We ran r²SCAN+D3(BJ) on Si substituting for Bi (3-fold site) in beta-BiI (space group C2/m) (1 in 12) and found that its length of lattice vector a is 14.70 angstrom, its unit cell dimension b is 4.348 angstrom, its lattice parameter c is 10.70 angstrom, its average bond length at the dopant site (3 nearest neighbors) is 2.715 angstrom and its per-atom volume change ΔV/V0 is -1.778 %. We ran LDA on a sheet of Ge2MnTe4 (space group R3m) (2 layers) and found that its magnetization M is 0.44 Bohr magnetons per atom. When tetragonal Zr4AuP (space group P4/mcc) is calculated with PBE, the DOS within ~0.4 eV of EF is 0.813 states/eV per atom. We ran PBEsol on a (001)-oriented surface of rock-salt manganese(II) oxide (space group Fm-3m) (8.7 Å thin film) (remark: not the ground state) and found that its workfunction is 3.16 eV. We ran MACE-MPA-0 (machine-learned potential) on monoclinic ordered Y2Hf0.5Zr0.5SiO7 (space group Cm) and found that its bulk modulus is 103 GPa. When rhombohedral Hf3Si3N8 (space group R3) is calculated with PET-OMat-S (machine-learned potential), the E_f is -1.21 eV atom⁻¹. When a neutral hydrogen interstitial in Z phase (NbCrN) (24 atoms per supercell) is calculated with r²SCAN, the DOS within ~0.4 eV of EF is 0.381 states/eV per atom. We ran PBE on cubic sodium tungstate and found that its mean atomic volume is 14.1 Å³/atom. Measurements on it find a volume of 13.59 Å³/atom (298 K, diffraction).